- Hf5WMo2N8 (Pm): PET-OMat-S (machine-learned potential) bulk modulus 289 GPa
- LaAgOS(100) surface (P4/nmm, No. 129), 12.3 Å film: PBE+D3(BJ) (remark: doubtful: it includes the strain energy of another functional's geometry) surface energy 1.12 J/m2
- ZrTiN<sub>2</sub>(001) surface (Pmmn, No. 59), 12.4 Å film: r2SCAN+rVV10 density of states within about 0.2 eV of the Fermi level 0.493 states/eV per atom
- Hf<sub>2</sub>Zr<sub>2</sub>C<sub>3</sub>N (R3m, No. 160): r²SCAN lattice constant a 3.287 Å, lattice constant c 32.16 Å
- orthorhombic CrB(001) surface, 4.3 Å film: LDA density of states within about 0.2 eV of the Fermi level 0.785 states/eV per atom, spin polarisation near the Fermi level 23.54 %, largest spin moment on one atom 1.265 μB
- KF, (001)-cut slab, about 14 Å thick: HSE06@PBE theoretical smallest direct gap 7.112 eV
- TaWTe4 (P-6m2), neutral Te vacancy (next to 3 W), 24-atom cell: rev-vdW-DF2 mean outward shift of the defect site's first shell of neighbours -0.200 Å, largest shift of a host atom 0.257 Å
- BiSb<sub>3</sub>O<sub>4</sub>Br<sub>4</sub> (I4mm, No. 107): SevenNet-l3i5+D3(BJ) (machine-learned potential) energy of formation -1.24 eV/atom
- Ti<sub>2</sub>Pt<sub>2</sub>GeSi (R3m, No. 160), under -0.8% of biaxial strain in the (0001) plane ({111} on the underlying cubic axes): PBE lattice constant a 4.168 Å, lattice constant c 20.73 Å
- GeSb<sub>2</sub>Te<sub>4</sub> (R3m, No. 160), silver on the germanium site, 1 in 4: LDA substitution energy 0.21 eV
- CrMo<sub>5</sub>Si<sub>2</sub> (P-4m2, No. 115): LDA density of states within about 0.4 eV of the Fermi level 0.552 states/eV per atom
- RbKBrI (R3m), neutral Br-on-I antisite, 28-atom cell, from the pure elements: PBEsol (remark: doubtful: it includes the strain energy of another functional's geometry) defect formation energy -0.51 eV
- HfZrTi<sub>2</sub>Si<sub>8</sub> (Cm, No. 8), neutral titanium on the silicon site (site 2 of 6), 24-atom cell, from the pure elements: PBEsol defect formation energy 0.05 eV
- MnFeSSe (Pmm2), sheet, 1 layer: r²SCAN (remark: doubtful: it includes the strain energy of another functional's geometry) energy of formation -0.30 eV/atom
- Ga<sub>4</sub>As<sub>2</sub>BrCl (Pm, No. 6): MACE-MPA-0 (machine-learned potential) (remark: doubtful: it relaxed to a cell whose proportions differ from the given one's by over 8%) energy of formation -0.34 eV/atom
- PdS (P42/mmc): PBEsol volume 18.4 Å³/atom; vs experiment: PdS (P42/m): volume = 17.08 Å³/atom (diffraction)